Computed values

GGA-PBEsol run on Al6AsP5 (Cm) finished: ΔEf = -0.55 eV atom⁻¹
GGA-PBEsol run on Au2Ba (P6/mmm) (remark: doubtful) finished: mean atomic volume = 27.2 Å³ per atom; vs expt.: volume 27.44 Å³/atom (diffraction)
HSE run on LaY5Sc2O12 (P1), at 6 GPa finished: calculated band-gap energy = 6.16 eV
HSEsol run on AuScTe2 (I-42d), at the lattice parameters of AgScTe2 finished: calculated lowest direct bandgap = 2.005 eV
GLLB-SC run on PbS (P6_3mc), under biaxial strain of +2% in the (0001) plane, other dimensions fixed finished: calculated lowest direct bandgap = 1.080 eV; vs expt.: unstrained PbS (rocksalt, Fm-3m): smallest direct gap 0.41 eV (300 K, direct)
LAK run on ordered Ta0.5Nb0.5WCo4 (P3m1) (remark: doubtful: it includes the strain energy of another functional's geometry) finished: ΔEf = 0.35 eV atom⁻¹
PET-MAD-S 1.6 (machine-learned potential) run on Au5SbS4 (P-1) finished: mean atomic volume = 22.3 Å³ per atom
SOGGA run on B4PtV3 (Pmmm), under biaxial strain of +3% in the (001) plane, other dimensions fixed finished: D(E) averaged from about 0.2 eV below to about 0.2 eV above EF = 0.796 states/eV per atom
GGA-PBEsol run on CaGa4La (F-43m) finished: D(E) averaged from about 0.2 eV below to about 0.2 eV above EF = 0.547 states/eV per atom, Hill shear modulus = 33.73 GPa, Young's modulus (Voigt–Reuss–Hill average) = 86.19 GPa, elastic stiffness coefficient c11 = 111.8 GPa, elastic stiffness coefficient c12 = 40.99 GPa, elastic stiffness coefficient c44 = 32.68 GPa
LDA run on Ni4Pt (I4/mmm) finished: ΔEf = 0.01 eV atom⁻¹
HISS run on Ir2Ta3V (Fmm2) finished: calculated band-gap energy = 0.00 eV
mBEEF run on Ag2CrFSe2 (Pmmn), spin-polarized, FM finished: net magnetization = 0.50 μB/atom
evGW@r²SCAN run on Be3Cd2S3Se2 (Imm2) finished: calculated lowest direct bandgap = 3.279 eV
LAK run on AgInSn2Te4 (P2/m), +3% (100) biaxial strain finished: D(E) averaged from about 0.2 eV below to about 0.2 eV above EF = 0.355 states/eV per atom
HSE12s run on SZr2 (P6_3/mmc), P = 7.5 GPa finished: mean atomic volume = 19.1 Å³ per atom
LAK run on Al3CoNi2 (P4/mmm), at the lattice parameters of CoNi2Ga3 finished: calculated band-gap energy = 0.00 eV